Computed values

PBEsol predicts that monoclinic Fe₂GaP [P2₁] (+4.5% (001) biaxial strain, out-of-plane dimension fixed) has a calculated bandgap of 0.0 eV.

GW (G₀W₀@PBEsol) predicts that γ-copper(I) iodide (ε_biax = -0.75% in the (111) plane) has a calculated bandgap of 2.2 eV. Experiment gives unstrained CuI (F-43m) a band gap of 3.1 eV (approximate value).

PBE gives a sheet of Sb₃ScSe₂Te₄ a calculated bandgap of 0.8 eV.

WC gives MnWO4 [Cmmm] (spins ferromagnetic) a calculated bandgap of 0.0 eV.

HSE06 predicts that triclinic NaLiLa₂Hf₄O₁₂ [P1] has a calculated bandgap of 5.5 eV.

HSE06 predicts that CuScO2 [R3m] has a calculated bandgap of 1.2 eV. Measurements on CuScO2 (3-layer polytype, R-3m) find an optical gap of 3.88 eV (powder, UV-vis absorption spectra).

PBEsol0 predicts that monoclinic CSiO₄ [C2] has a calculated bandgap of 8.8 eV.

r2SCANh predicts that CrTaO4 [Pmn21] (no spin) has a calculated bandgap of 0.0 eV. When CrTaO4 (alloy, P42/mnm) is measured, the band gap is 2.82 eV (UV-vis diffuse reflectance).

HSE06 gives hexagonal WSi2 [P6222] (+2% biaxial strain in the (11-20) plane) a calculated bandgap of 0.5 eV. As measured, WSi2 (hexagonal, P6222) has a band gap of 0.4 eV (film, from temperature dependence of resistivity, resistivity versus temperature).

PBEsol predicts that tetragonal MnAl₂Te₄ [I4̄2m] (under +5.4% shear between [001] and [100]) has a calculated bandgap of 0.8 eV.

BLYP predicts that rhombohedral NiAl₄ [R3̄m] has a calculated bandgap of 0.0 eV.

LDA gives trigonal Sn₇Si [P3m1] (ε_biax = -1.5% in the (0001) plane) a calculated bandgap of 0.0 eV.

r²SCAN predicts that trigonal RuCoVSi₆ [P3m1] has a calculated bandgap of 0.0 eV.

PBE gives tetragonal BaZrIn₆ [P4/mmm] (under uniaxial strain of +2% in the [001] direction) a calculated bandgap of 0.0 eV.

PBE predicts that trigonal Cr₂MoN₃ [P3̄m1] has a calculated bandgap of 0.0 eV.

HSE06 predicts that SnPb3S4 [Pm-3m] has a calculated bandgap of 0.0 eV.